Simulation summary

- CaZn5O6 (space group P3m1): PBEsol E_form -1.66 eV atom⁻¹
- MoO3-II, +3% [100]/[010] shear strain: HSE06 calculated minimum direct energy gap 4.129 eV, median photon energy hν for optical transitions 7.119 eV [experimental value: MoO3 (orthorhombic alpha-MoO3, Pnma): smallest direct gap = 3.2 eV (nanostructure, diffuse reflectance spectroscopy)]
- Eu2BiSb2 (space group Immm), at 2 GPa: N12 magnetic moment 2.74 μ_B/atom
- Ba2Pd2Al (space group Fdd2): PET-OMat-S (machine-learned potential) bulk modulus 39 GPa
- Cs2SeCl2Br4 (space group I4/mmm): r2SCAN (remark: doubtful) hole effective mass mh* harmonically averaged over directions 1.121 m0
- Ti2ScN (space group R-3m): HSE06 calculated energy gap 0.00 eV
- Ta3Co7RuAl (space group P3m1): PBEsol density of states within about 0.4 eV of the Fermi energy 1.124 states/eV per atom, spin polarisation near the Fermi level -7.95 %, maximum local spin moment 0.343 Bohr magnetons
- Pb2CdS2Se (space group C2/m): PET-MAD-S 1.6 (machine-learned potential) polycrystalline transverse sound velocity 1.766 km s⁻¹, θD from elastic constants 200.2 K